DFT (LDA) run on rock-salt indium arsenide in Fm-3m (remark: without LO-TO splitting) finished: top zone-centre optical mode = 129 cm-1; vs observed: InAs (F-43m): highest zone-centre phonon = 214.8 cm⁻¹
CHGNet 0.3.0 (machine-learned potential) run on InGaCuO4 in R3m (remark: without LO-TO splitting) finished: top zone-centre optical mode = 538 cm-1
DFT (LDA) run on InB3Sb4 in R3m (remark: without LO-TO splitting) finished: top zone-centre optical mode = 603 cm-1
MACE-MPA-0 (machine-learned potential) run on PtCoGeSi in Pmn21 (remark: without LO-TO splitting) finished: top zone-centre optical mode = 348 cm-1
GFN1-xTB (tight binding) run on Sn2Si5 in Imma (remark: doubtful: it relaxed to a cell whose proportions differ from the given one's by over 8%; without LO-TO splitting) finished: top zone-centre optical mode = 455 cm-1
DFT (PBEsol) run on ScIn3O6 in Cm (remark: without LO-TO splitting) finished: top zone-centre optical mode = 637 cm-1
SevenNet-l3i5 (machine-learned potential) run on FePtCdPb in P4mm (remark: without LO-TO splitting) finished: top zone-centre optical mode = 166 cm-1
Stillinger-Weber (force field) run on zinc-blende ZnSe, +3% isotropic strain within the (001) plane (remark: without LO-TO splitting) finished: top zone-centre optical mode = 333 cm-1; vs observed: unstrained ZnSe (zinc blende, F-43m): highest zone-centre phonon = 205 cm⁻¹ (powder, 300 K, Raman scattering)
PET-OMat-S (machine-learned potential) run on PtPd2NiGe4 in Pm (remark: without LO-TO splitting) finished: top zone-centre optical mode = 243 cm-1
DFT (PBEsol) run on ordered In0.25Al0.75Sb0.5As0.5 in Amm2 (remark: without LO-TO splitting) finished: top zone-centre optical mode = 338 cm-1
PET-OMat-S (machine-learned potential) run on CoPtNi6 in Fm-3m (remark: without LO-TO splitting) finished: top zone-centre optical mode = 292 cm-1
DFT (LDA) run on Ca2CuO2Br2, free-standing 2D crystal, in-plane εxx = εyy = +0.8% (remark: without LO-TO splitting) finished: top zone-centre optical mode = 653 cm-1